We ran CHGNet 0.3.0+D3(BJ) (machine-learned potential) on demicheleite-(Br) (BiSBr) (remark: doubtful: it relaxed to a cell whose proportions differ from the given one's by over 8%) and found that its softest optical mode frequency at q = 0 (negative if unstable) is 25.32 cm⁻¹. We ran GGA-PBE on gamma-Y2Si2O7 (P21/c) and found that its min. NN distance for Y is 2.256 Å. When FeCo2Ni (Cmmm) (-0.5% biaxial strain in the (001) plane) is calculated with GGA-PBE, the magnetization M is 1.62 μ_B/atom. We ran GGA-PBEsol on monoclinic WO3 (P2_1/c) and found that its calculated minimum direct band gap is 1.342 eV. In experiments on WO3 (P21/c), the smallest direct gap is 3.5 eV (direct optical gap, photoelectrochemical). We ran GFN1-xTB (tight binding) on 27R-SiC (uniaxially strained by +1.5% along [1-100]) and found that its calculated minimum direct band gap is 3.083 eV. Experimentally, unstrained SiC (3C, F-43m) has a smallest direct gap of 6.0 eV (298 K). When Hg2STe (P3m1) (at a pressure of 1.5 GPa) is calculated with SCAN, the calculated bandgap is 0.00 eV. We ran GGA-PBE on HfSn2GeO8 (P2/m) and found that its average electron effective mass is 0.24 m0. When PdFe (Pm-3m) is calculated with WC (remark: not the ground state), the magnetization M is 1.70 μ_B/atom. In the lab, Fe0.5Pd0.5 (alloy, Fm-3m) shows a saturation moment per atom of 1.604 μB.